With GGA-PBE, we obtain for the potassium copper bismuth bromide K2CuBiBr6 in Fm-3m, #225 an average volume per atom of 33.8 Å^3/atom.

With PBE+D3(BJ), we obtain for SSeW in Cm, #8 (under biaxial strain of -1% in the (001) plane) an average volume per atom of 18.4 Å^3/atom.

With GGA-PBE, we obtain for Ge2LaO6Ta in P4/mmm, #123 a density of states within about 0.2 eV of the Fermi energy of 0.285 states/eV per atom.

Calculations on the cesium silver manganese oxide CsAgMnO3 in Cmcm, #63 with PBE+U yield an a-axis lattice constant of 6.131 angstrom, a b lattice parameter of 11.20 angstrom and a cell parameter along the c axis of 5.676 angstrom.

Calculations on ordered RbSn0.5Ge0.5Br3 in P4/mmm, #123 with GGA-PBEsol yield an E_f of -1.24 eV per atom.

With GGA-PBEsol, we obtain for ordered Hf0.5Zr0.5Se2 in I-4m2, #119 a calculated density of 6.406 g/cm3, a mean nearest-neighbour (NN) spacing of 2.631 angstrom, an a-axis lattice constant of 5.271 angstrom, a cell parameter along the c axis of 10.93 angstrom and an average Se-site bond length (3 nearest neighbors) of 2.639 angstrom.

Calculations on ordered BaCuP0.5Sb0.5 in P-6m2, #187 with PBE+D4 (remark: doubtful: it includes the strain energy of another functional's geometry) yield an E_f of -0.61 eV per atom.

Calculations on the Pd-Cu-Al compound Pd3Cu3Al2 in R-3m, #166 (at 4 gigapascals) with LAK yield a density of states within about 0.2 eV of the Fermi energy of 0.330 states/eV per atom.

Calculations on the titanium manganese oxide TiMn5O8 in C2/m, #12 with PBE+U yield a maximum spin magnetic moment on a single atom of 4.500 Bohr magnetons.

With MACE-MPA-0 (machine-learned potential), we obtain for rock salt SrTe (under biaxial strain of +1.6% in the (001) plane, other dimensions fixed) an energy relative to the unstrained structure of 5.257 meV/atom and a direction-averaged in-plane stress σip (positive for tension) of 1.326 GPa.

With HSE06@PBE, we obtain for M'-type O4TaY (under biaxial strain of +1.2% in the (010) plane) a theoretical Eg (direct) of 6.340 eV. Measurements on unstrained O4TaY (C2/c) find a band gap of 5.0 eV (transmittance).

With GGA-PBEsol, we obtain for the europium calcium titanium oxide EuCaTi2O6 in P4/mmm, #123 a net spin moment of 0.68 Bohr magnetons per atom.

Calculations on Ge2SbV in R3m, #160 (under biaxial strain of +2.4% in the (0001) plane) with GGA-PBEsol yield a density of states within about 0.2 eV of the Fermi energy of 0.784 states/eV per atom, an average Fermi velocity of 2.400 10⁵ m/s, an energy relative to the unstrained structure of 7.898 meV/atom and a direction-averaged in-plane stress σip (positive for tension) of 2.715 GPa.

Calculations on the silver chloride AgCl in P63/mmc, #194 with SevenNet-l3i5 (machine-learned potential) yield an average volume per atom of 26.2 Å^3/atom. Experimentally, AgCl (Fm-3m) has a volume of 21.33 Å³/atom (diffraction).

Calculations on ordered Mg0.5Cd0.5S0.5Se0.5 in Pmm2, #25 (+0.5% [010] uniaxial strain) with CHGNet 0.3.0 (machine-learned potential) yield an energy relative to the unstrained structure of 0.049 meV/atom and an axial stress under uniaxial loading (tensile positive) of 0.114 GPa.

Calculations on CO2 in Fd-3m, #227 with GGA-PBEsol yield a lowest zone-centre optic mode frequency (negative when imaginary) of -406.4 1/cm and an average high-frequency dielectric constant of 2.925.